DFT results

Within r²SCAN, Au-site Ga in AuBa4Sr (P21/m) (1 in 4) (remark: doubtful: the cells may be in different spin or electronic states, so their differences needn't come from the stated change) is found to have a substitution energy E_sub of 0.18 eV.
A film, in (11-20) orientation, of IrLaZn (about 11 Å thick) was studied in optB88-vdW, where its density of electronic states g(E) within roughly 0.2 eV on either side of the Fermi level equals 0.467 states/eV per atom.
Within HSE12s, the (11-20) surface of Cr2AlC (R-3m) (8.4 Å film) is found to have a magnetization M of 1.41 μB/atom.
The (11-20) face of HgSTe3Zn3 (P3m1) (10.6 Å film) was studied in HSE12s, where its calculated direct band gap equals 1.939 eV.
Within r2SCAN+D3(BJ)-ATM+SOC, the (010) face of Hf2MoN2Ti (Amm2) (14.9 Å film) is found to have a surface energy of 2.83 J/m².
A neutral vacancy on the Rh sublattice in HfRh2Y2 (P4/mbm) (30-atom cell, from the pure elements) was studied in MACE-MPA-0 (machine-learned potential), where its formation energy equals 2.22 eV.
Within PET-OMat-S (machine-learned potential), Au3Ag2BiIn2 (Fmmm) is found to have a ΔHf of -0.04 eV/atom.
Within HISS, the (001) face of MoO6Sc2 (P42/mnm) (4.6 Å film) is found to have a calculated VBM–CBM gap of 3.93 eV.
Within r2SCAN+rVV10, Co3Nb4 (P6/mmm) is found to have a volume of 14.3 Å³ per atom.
Within HSE06, Ba4BiI5 (Immm) is found to have a calculated direct band gap of 1.864 eV.
Cu2SiS3 (Cmc21) was studied in HSE06, where its calculated direct band gap equals 2.748 eV. Experiment gives Cu2SiS3 (Cc) a band gap of 2.56 eV (powder).
Within r²SCAN, Ir4Cd3Si (Fmmm) is found to have a density of electronic states g(E) within roughly 0.4 eV on either side of the Fermi level of 0.392 states/eV per atom.
Ag-site Au (3-fold site) in Ag2BiO3 (Pnn2) (1 in 8) was studied in HSE06, where its calculated ε(lowest unoccupied) − ε(highest occupied) equals 2.082 eV.
Within HSE06, a neutral S vacancy (site 6 of 7) in a sheet of Nb2Mo3S7Se3 (30-atom cell) (remark: doubtful) is found to have an E_vac − E_VBM of 6.26 eV.
La6NOSn2 (Fm-3m) was studied in r2SCAN+SOC, where its density of electronic states g(E) within roughly 0.4 eV on either side of the Fermi level equals 0.748 states/eV per atom.
Sb-site Ge in AgCsKSb (P21/m) (1 in 8) was studied in HSE06, where its a-axis lattice constant equals 6.557 Å, its b equals 6.499 Å, its c-axis lattice parameter equals 7.520 Å, its average distance from the impurity site to the 2 nearest atoms equals 2.570 Å and its relative change in volume per atom equals -0.712 %.
Within HISS, the (100) surface of Ni4Cu3Zn (I4/mmm) (5.9 Å film) is found to have a calculated VBM–CBM gap of 0.00 eV.
Within HSE06, Al-site Cr in 413 MAX phase AlN3Ti4 (25% Cr) is found to have a calculated ε(lowest unoccupied) − ε(highest occupied) of 0.000 eV, a net spin magnetization integrated over the cell of 3 Bohr magnetons and a maximum local spin moment of 3.478 Bohr magnetons.
Pt-site Ir in Cu3Au-type MnPt3 (16.7% Ir) was studied in HSE06, where its density of electronic states g(E) within roughly 0.4 eV on either side of the Fermi level equals 0.510 states/eV per atom, its near-EF spin polarization equals 17.61 %, its net spin magnetization integrated over the cell equals 9.13 Bohr magnetons and its maximum local spin moment equals 4.264 Bohr magnetons.
Within rVV10, an ultrathin sheet of Ga4S3Se (C2/m) (2 layers) is found to have an electron band mass of 0.17 m0.
Within HSE06, Mg-site Ge in magnesium oxide (1 in 27) (remark: doubtful: it includes the strain energy of another functional's geometry) is found to have a substitution energy E_sub of 5.92 eV.
Within r2SCAN+D4, a neutral Ag interstitial in silver metaborate (C2/m) (32-atom cell, from the pure elements) is found to have a formation energy of 2.24 eV.
Vanadium-site Mn in Ni3Se4V (P-43m) (1 in 4) was studied in r2SCAN+rVV10, where its near-EF spin polarization equals -13.22 %, its net spin magnetization integrated over the cell equals 4.286 Bohr magnetons and its maximum local spin moment equals 3.068 Bohr magnetons.
FeGaSc4 (C2/c) was studied in PBEsol, where its softest optical mode frequency at q = 0 (negative if unstable) equals 79.00 cm^-1.